## cubic BiRh₄Sb₃Zr₄ (space group P4̄3m, no. 215)
r2SCAN meta-GGA results
V/N: 21 A^3/atom

## tetragonal CoGe₂IrLu (space group I4̄m2, no. 119), ε_biax = +1.5% in the (001) plane
r2SCAN meta-GGA results
V/N: 16 A^3/atom

## Ga3Al2AsSb4 (space group Imm2), +1.5% uniaxial strain along [010]
GGA-PBEsol results
V/N: 28 A^3/atom

## tetragonal InNi₂Sn (space group P4/mmm, no. 123)
r2SCAN meta-GGA results
V/N: 15 A^3/atom

## cubic NbPt₃ (space group Pm3̄m, no. 221)
HSE06 hybrid DFT results
V/N: 16 A^3/atom
measured: NbPt3 (P21/m): volume 15.35 Å³/atom (diffraction)

## orthorhombic CuPd₃ (space group Pmm2, no. 25)
HSEsol+SOC results
V/N: 14 A^3/atom

## cubic AsLiRhSc (space group F4̄3m, no. 216)
HSE06 hybrid DFT results
V/N: 15 A^3/atom

## orthorhombic CoCuTiW (space group Pmmm, no. 47)
MACE-MPA-0 (machine-learned potential) results
V/N: 13 A^3/atom

## tetragonal KO₄Rb₂Tc (space group I4̄, no. 82), at p = 10 GPa
r2SCAN meta-GGA results
V/N: 16 A^3/atom

## cubic AgAlLaY (space group F4̄3m, no. 216)
rev-vdW-DF2 results
V/N: 26 A^3/atom

## LiSbO2 (space group C2/c)
GGA-PBEsol results
V/N: 15 A^3/atom

## rhombohedral Cl₆CsNa₂Rh (space group R3̄, no. 148)
PET-MAD-S 1.6 (machine-learned potential) results
V/N: 31 A^3/atom